{"compound": "Ba6MgHg", "space_group": "I4/mmm", "method": "HSE06", "computed energy band gap [eV]": 0.0}
{"compound": "Rb2FeSe2O6", "space_group": "R-3m", "method": "PBEsol", "remark": "without LO-TO splitting", "top zone-centre optical mode [1/cm]": 748}
{"compound": "Au2La3Si4", "space_group": "C2/m", "method": "HSE06", "computed energy band gap [eV]": 0.0}
{"compound": "PbSnSr8O12", "space_group": "R-3", "system": "+2% [11-20] uniaxial strain", "method": "PBEsol", "threshold energy for strong absorption (10 per micrometer) [eV]": 3.217, "optical reflectance for 589 nm light [%]": 13.95, "RI at 589 nm": 2.193, "extinction coefficient k at 589 nm": 0.000, "RI at 193 nm": 2.288, "extinction coefficient k at 193 nm": 0.820}
{"compound": "Np", "space_group": "P4/nmm", "system": "(001) biaxial strain, ε∥ = +3%, ε⊥ = 0", "method": "AM05", "remark": "doubtful", "⟨vF⟩ [10⁵ m/s]": 1.757}
{"compound": "Ta2O5", "space_group": "Pnma", "system": "on the lattice of V2O5", "method": "LC-ωPBE", "computed direct band gap [eV]": 10.46, "median photon energy of the optical transitions [eV]": 16.21, "observed": "unstrained Ta2O5 (Amm2): band gap = 4.0 eV (powder, diffuse reflectance)"}
{"compound": "Al5Ag3", "space_group": "Cm", "method": "EAM (force field)", "volume per atom [Å3/atom]": 17}
{"compound": "r-BN", "system": "pressurized to 4.5 GPa", "method": "non-SCC DFTB+LJ (tight binding)", "computed energy band gap [eV]": 4.0, "observed": "BN (3-layer polytype, R3m) at ambient pressure: optical gap = 5.95 eV (8 K, micro-photoluminescence)"}